CrRu8 (I4/mmm, No. 139) was studied in r2SCAN, where its volume equals 13.4 Å³ per atom.
In12C2P3N (P1) was studied in HSE06, where its volume equals 20.5 Å³ per atom.
Cd3SnSeTe3 (R3m) was studied in PBEsol, where its volume equals 26.7 Å³ per atom.
LaRuMnSi2 (I-4m2, No. 119) was studied in LDA (remark: doubtful), where its volume equals 16.6 Å³ per atom.
B4NP2As (Pmm2, No. 25) was studied in SevenNet-l3i5+D3(BJ) (machine-learned potential), where its volume equals 15.0 Å³ per atom.
RhSn4 (P3121) was studied in PBEsol, where its volume equals 22.8 Å³ per atom.
Within HSE06+D3, CH3GeNO (Pnma, No. 62) is found to have a volume of 13.4 Å³ per atom.
Al6AsN5 (P31m) was studied in SevenNet-l3i5 (machine-learned potential), where its volume equals 12.2 Å³ per atom.
Au2Pb (Fd-3m, No. 227) ((001) in-plane biaxial strain of -0.5%) was studied in PBEsol, where its volume equals 20.9 Å³ per atom. In the lab, unstrained Au2Pb (Fd-3m) shows a volume of 20.75 Å³/atom (diffraction).
Within r2SCAN, SrLa2Te2F4 (I4/mmm, No. 139) ([001] axis strained uniaxially by +2%) is found to have a volume of 21.4 Å³ per atom.
Within HSEsol, Ca5Mg (C2/m, No. 12) (remark: doubtful: it relaxed to a cell whose proportions differ from the given one's by over 8%) is found to have a volume of 39.1 Å³ per atom.
Within PBEsol, ReFe2Al (F-43m, No. 216) is found to have a volume of 12.2 Å³ per atom.
Within PET-OMAD-S (machine-learned potential), Ti2CuAl2 (R3m, No. 160) is found to have a volume of 15.4 Å³ per atom.
NaPbSeF (P4/nmm, No. 129) was studied in PET-MAD-S 1.6 (machine-learned potential), where its volume equals 21.6 Å³ per atom.
LuAgSe2 (P-42_1m, No. 113) was studied in PBEsol, where its volume equals 22.5 Å³ per atom.
In2GaYN4 (Amm2) was studied in r2SCAN, where its volume equals 15.2 Å³ per atom.